DFT results

ScTe$_{5}$ in #14 by DFT (r2SCAN) => atomic volume 39 Å^3/atom
NbTe4 in P4/ncc by r2SCAN+rVV10 => atomic volume 30 Å^3/atom [measured: NbTe4 (P4/mcc): volume 28.88 Å³/atom (diffraction)]
Mg2Cd3Se5 in Cmc21, temperature: 300 by Boltzmann equation in r2SCAN+rVV10 => orientation-averaged phonon thermal conductivity at 300 K from r²SCAN Boltzmann transport calculations 3.53 W m⁻¹ K⁻¹, r2SCAN BTE phonon thermal conductivity κ$_{ph}$ in the direction of poorest heat conduction at 300 K 2.73 W m⁻¹ K⁻¹, ratio of largest to smallest principal lattice thermal conductivity at 300 K from the phonon Boltzmann equation at the r²SCAN level 1.54, mean fractional phonon linewidth ⟨Γ/ω⟩ at T = 300 K from vdW-corrected r²SCAN 1.5 %
BFe$_{4}$ in #221 by DFT (r2SCAN) => site magnetic moment (max.) 3.27 μ_B, magnetization 2.16 T, Fermi-level spin polarization magnitude 71 %, energy by which FM order is favored over the best competing order 84 meV per magnetic atom [measured: BFe4 (amorphous): saturation magnetisation 1.6 T (saturation induction, metallic glass ribbon)]
AsCa$_{2}$NZn in #11 by hybrid DFT (HSE06) => lattice thermal conductivity along the a axis at 300 K from the Boltzmann transport equation with HSE06 3.87 W m⁻¹ K⁻¹, lattice thermal conductivity κ$_{b}$ at 300 K from HSE06 BTE calculations 4.81 W m⁻¹ K⁻¹, c-axis κ$_{l}$ at T = 300 K obtained by solving the BTE at the HSE06 level 2.66 W m⁻¹ K⁻¹, thermal-conductivity-weighted median phonon mean free path at 300 K from HSE06 BTE calculations 39.2 nm, Tr(κ$_{L}$)/3 of the isotope-pure crystal at 300 K from the phonon Boltzmann equation with HSE06 3.87 W m⁻¹ K⁻¹, 4-phonon scattering normalised by total scattering for heat-transporting modes at 300 K (phonon Boltzmann equation, HSE06 hybrid DFT) 5.2 %
Hf$_{3}$InN in #63 by r2SCAN, for the best-conducting or the mean polarisation (remark: above a zero of ε1 at 1.57 eV that is too damped to count) => lowest plasmon energy (best-conducting or mean polarization) 15.83 eV
AsMnNa in #129 by DFT (r2SCAN) => incompressibility 40 GPa
AlOSc$_{3}$ in #221 by DFT (r2SCAN) => magnetization M 0.0 μB per atom